Calculated properties

MnZn4 (space group Im-3m, #229); DFT (PBE) (remark: not the ground state); highest spin magnetic moment among all atomic sites: 2.770 Bohr magnetons
ScNbS4 (space group I-4m2), at 3 GPa; DFT (PBEsol); a-axis length: 4.880 angstrom; c-axis length: 10.04 angstrom; mass density: 3.694 g/cm³; mean nearest-neighbor separation: 2.420 angstrom
Bi3Te2Se (space group P3m1), -0.5% biaxial strain in the (0001) plane; PET-OMat-S+D3(BJ) (machine-learned potential); mean atomic volume: 32 A^3/atom
PbBeS2 (space group R-3m, #166); MACE-MPA-0 (machine-learned potential); mean atomic volume: 19 A^3/atom
LiInS2 (space group R3m, #160); HSE06@PBE; calculated Eg^dir: 1.627 eV; vs experiment: LiInS2 (orthorhombic wurtzite-type (beta-NaFeO2 type), Pna21): band gap = 3.57 eV (single crystal, 300 K, optical absorption edge)
MnSeO4 (space group Pnma, #62); rev-vdW-DF2 (remark: not the ground state); a-axis length: 9.349 angstrom; cell parameter along the b axis: 6.881 angstrom; c-axis length: 5.000 angstrom; mass density: 4.087 g/cm³; mean nearest-neighbor separation: 1.747 angstrom; smallest separation between any manganese atom and another atom: 2.049 angstrom; vs experiment: a = 9.219 Å (powder, X-ray and neutron diffraction, on the paper's own axes), density = 4.157 g/cm³ (β, ZnSO4 type, X-ray density)
ZrW3Si4 (space group Cmc21), on the lattice of ZrTi3Si4; r2SCAN meta-GGA; mean nearest-neighbor separation: 2.491 angstrom; ⟨dNN⟩ (W site, 7-fold coordination): 2.671 angstrom
TaAs (space group F-43m); SCAN (remark: doubtful: it includes the strain energy of another functional's geometry); energy relative to the I41md phase: 1101 meV atom⁻¹
SiSn (space group Pmma, #51), -1.2% biaxial strain in the (100) plane; vdW-DF-C09; minimum optical phonon frequency ω_min at the Γ point (imaginary modes negative): -46.87 cm⁻¹
CaHfAs2 (space group R-3m, #166), +1% biaxial strain in the (0001) plane, other dimensions held; DFT (PBEsol); mean density of states in a window of roughly ±0.2 eV centred on EF: 0.159 states/eV per atom; average Fermi velocity: 6.154 10⁵ m/s; energy difference ΔE with respect to the unstrained lattice: 2.355 meV atom⁻¹; mean biaxial stress (tension positive): 1.762 GPa
rock-salt SnTe (space group Fm-3m, #225); DFT (PBEsol); mean atomic volume: 31 A^3/atom; vs experiment: volume = 31.55 Å³/atom (diffraction)
MoSi2-type Au2Al (space group I4/mmm), -3% uniaxial strain along [001]; r2SCAN meta-GGA (remark: without LO-TO splitting); highest-frequency Γ mode without LO–TO splitting: 192 cm⁻¹
HfZrO4 (space group Pmmn, #59), +0.8% biaxial strain in the (001) plane; DFT (PBE); electron effective mass: 0.95 mₑ
NiO, 2D sheet, -0.8% uniaxial strain in its plane, at right angles to a shortest lattice vector; DFT (PBE); mean density of states in a window of roughly ±0.2 eV centred on EF: 0.644 states/eV per atom; DOS spin polarization near EF: -44.31 %; highest spin magnetic moment among all atomic sites: 0.947 Bohr magnetons; energy difference ΔE with respect to the unstrained lattice: 0.815 meV atom⁻¹; uniaxial membrane stress (negative in compression): -0.716 N/m
Cd6Se5Te (space group R3, #146), +2% uniaxial strain along [0001]; bond-order (force field); energy difference ΔE with respect to the unstrained lattice: 2.007 meV atom⁻¹; uniaxial stress (tension positive): 1.198 GPa
TlPbI3 (space group Pm-3m, #221), at 6 GPa; DFT (PBEsol); electron effective mass: 0.07 mₑ